With HSE06@PBE, we obtain for the gallium indium oxide GaInO₃ (space group R32) (-1.5% uniaxial strain along [0001]) a calculated bandgap of 3.25 eV. Experiment gives unstrained GaInO3 (β-Ga2O3 type, C2/m) a band gap of 3.3 eV (approximate). With PBEsol, we obtain for AsO₆PbSb (space group P312) (+2.4% biaxial strain in the (0001) plane) a calculated bandgap of 1.51 eV. With WC, we obtain for TaNbAsP (space group Imm2) (remark: doubtful: the average over energy may be far from the value at the Fermi level itself, and can even change the other way) a density of states N(E) averaged over approximately EF ± 0.2 eV of 0.166 states/eV per atom. With PBE+D4, we obtain for fluorite-type LaH2 (space group Fm-3m) (started as fluorite) a volume per atom of 14.5 Å³ per atom. In experiments on it, the volume is 15.09 Å³/atom (diffraction). With PET-OMAD-S (machine-learned potential), we obtain for WTeO6 (space group P21/c) a relative total energy (P4mm phase taken as zero) of -72.44 meV atom⁻¹. With PET-MAD-S 1.6 (machine-learned potential), we obtain for the tin bismuth telluride Sn₂Bi₂Te₅ (space group Cm) (remark: without LO-TO splitting) a highest-frequency Γ mode without LO–TO splitting of 125 cm^-1. With PBE, we obtain for the sodium tantalum niobium oxide Na₂TaNbO₆ (space group P4/mmm) a volume per atom of 12.6 Å³ per atom. With SevenNet-0+D3(BJ) (machine-learned potential), we obtain for SrMgHfTiO6 (space group Pmm2) a volume per atom of 13.2 Å³ per atom. With revPBE, we obtain for Li2TaNbO6 (space group R3) a calculated bandgap of 3.54 eV. Calculations on CdZn2Te3 (space group P63mc) with r2SCAN yield a hole effective mass (harmonic mean over directions) of 0.282 m_e. Calculations on BrCdI (space group P3m1) with rev-vdW-DF2 yield a Voigt–Reuss–Hill shear modulus of 8.81 GPa, a Hill-averaged Young's modulus of 22.85 GPa, a C11 of 44.22 GPa, a C12 of 17.40 GPa and a C13 of 9.54 GPa. Calculations on AlCu intermetallic (space group P6̄m2) (+0.8% biaxial strain in the (0001) plane) with EAM (force field) (remark: doubtful: it relaxed to a cell whose proportions differ from the given one's by over 8%) yield a volume per atom of 14.4 Å³ per atom. Experiment gives unstrained AlCu (C2/m) a volume of 14.03 Å³/atom (diffraction). With HSE06, we obtain for Ge5Si (space group P3m1) (+1% biaxial strain in the (0001) plane) a calculated direct gap Eg,dir of 0.690 eV. With optB88-vdW, we obtain for Hg8STe7 (space group Pmmm) a formation enthalpy of -0.16 eV atom⁻¹. With PBE+D3(BJ), we obtain for LuS₂Se₂Ta (space group Pm) a calculated bandgap of 0.00 eV. With PBE, we obtain for hexagonal La₂O₂S a volume per atom of 19.9 Å³ per atom. When it is measured, the volume is 19.70 Å³/atom (diffraction). With PBEsol, we obtain for AlAs₂B (space group P3̄m1) (remark: doubtful: it includes the strain energy of another functional's geometry) a formation enthalpy of 0.20 eV atom⁻¹. Calculations on the hafnium tantalum niobium carbide HfTa₄NbC₆ (space group P3m1) with PBEsol yield a volume per atom of 11.2 Å³ per atom. With PET-OMat-S (machine-learned potential), we obtain for the chromium molybdenum boride CrMoB₄ (space group P6̄m2) a wavenumber of the lowest-lying optical phonon at the Brillouin zone centre (negative if imaginary) of 134.9 cm^-1. Calculations on a two-dimensional crystal of aluminum gallium copper sulfide AlGaCuS₄ with PBE yield a formation enthalpy of -0.59 eV atom⁻¹. Calculations on MgPbBi2 (space group P4/mmm) (+2.4% biaxial strain in the (001) plane) with PBEsol yield a volume per atom of 28.8 Å³ per atom. With PBEsol, we obtain for BHf₂O (space group R3̄m) (on the lattice of Hf2CO) a mean nearest-neighbour distance of 2.279 angstrom and a B-site bond length averaged over the 6 nearest neighbours of 2.267 angstrom. With r2SCAN, we obtain for Pu2C3-type C₃La₂ a density of states N(E) averaged over approximately EF ± 0.4 eV of 0.609 states/eV per atom. Calculations on MoSe₄Te₄W₃ (space group Pmm2) (+2% uniaxial strain along [001]) with PBEsol (remark: doubtful) yield an electron effective mass of 0.46 m_e. Calculations on RhFe4 (space group R-3m) with PBEsol yield a largest local magnetic moment (spin contribution) of 2.694 μB. Calculations on GeSeSnTe (space group R3m) with LDA yield a wavenumber of the lowest-lying optical phonon at the Brillouin zone centre (negative if imaginary) of 69.46 cm^-1. With r2SCAN, we obtain for a two-dimensional crystal of Hf₂Se₃Te₃Ti a density of states N(E) averaged over approximately EF ± 0.2 eV of 0.182 states/eV per atom. Calculations on the thallium bismuth sulfide TlBiS₂ (space group R3̄m) (-0.75% biaxial strain in the (0001) plane) with WC yield a volume per atom of 25.9 Å³ per atom. Measurements on unstrained TlBiS2 (R-3m) find a volume of 26.59 Å³/atom (295 K, diffraction). With LDA, we obtain for Br₂CsFPb (space group P4/mmm) a calculated bandgap of 1.40 eV. With PBEsol, we obtain for the lanthanum ruthenium aluminum oxide La₂RuAlO₆ (space group P4/mmm) (at 9 GPa) a ΔV/V of -3.843 %. Calculations on CsCl-type AlFe with LAK (remark: doubtful; without LO-TO splitting) yield a highest-frequency Γ mode without LO–TO splitting of 323 cm^-1. With PBEsol, we obtain for ZnAuAlO4 (space group R3m) (at 8 GPa) a density of states N(E) averaged over approximately EF ± 0.2 eV of 0.310 states/eV per atom.